VBi2CrO6 (C2/c) / DFT (r2SCAN) / maximum atom-resolved spin moment: 2.890 μB
Hf1 Se4 V1 (P2/m, #10), under biaxial strain of +1.5% in the (100) plane, other dimensions fixed / DFT (PBEsol) / maximum atom-resolved spin moment: 1.589 μB
rock-salt NiO / MS2 (remark: not the ground state) / maximum atom-resolved spin moment: 1.702 μB [measured: ordered moment = 1.8 μB (for Ni, antiferromagnetic)]
Co7 Mg1 O8 (Cm, #8) / DFT (r2SCAN) / maximum atom-resolved spin moment: 2.570 μB
Mn1 Na1 O2 (P-1, #2), under uniaxial strain of +1% in the [001] direction / DFT (PBE) / maximum atom-resolved spin moment: 3.067 μB / E_strain: 0.482 meV atom⁻¹ / uniaxial stress (tension positive): 1.404 GPa [measured: unstrained Mn1 Na1 O2 (P-1): ordered moment = 2.92 μB (for Mn, neutron powder diffraction)]
EuPdPtAs2 (P4/nmm) / WC / maximum atom-resolved spin moment: 6.666 μB
Co6 Ga1 Hf1 Zn5 (P-6m2, #187) / DFT (PBE) / maximum atom-resolved spin moment: 1.240 μB
Cu2 Fe1 S4 Sn1 (Fmm2, #42) / DFT (PBEsol) / maximum atom-resolved spin moment: 2.980 μB
Mn2 Se1 Te1 (R-3m, #166), [11-20]–[1-100] shear strain: +3.6% / DFT (PBE) / maximum atom-resolved spin moment: 4.129 μB
Br3 Fe1 (R-3, #148), +1.2% equibiaxial strain in (0001) / rVV10 / maximum atom-resolved spin moment: 3.599 μB / E_strain: 1.249 meV atom⁻¹ / half-trace of the in-plane stress tensor (compression negative): 0.587 GPa [measured: unstrained Br3 Fe1 (R-3): ordered moment = 4.9 μB (single crystal, for Fe, 4.8 K, single-crystal neutron diffraction)]
YCr2SbO6 (C2/c) / PBE+U / maximum atom-resolved spin moment: 3.720 μB
FeTaO4 (I41md) / DFT (r2SCAN) / maximum atom-resolved spin moment: 4.110 μB [measured: FeTaO4 (P42/mnm): ordered moment = 2.96 μB (for Fe, 77 K)]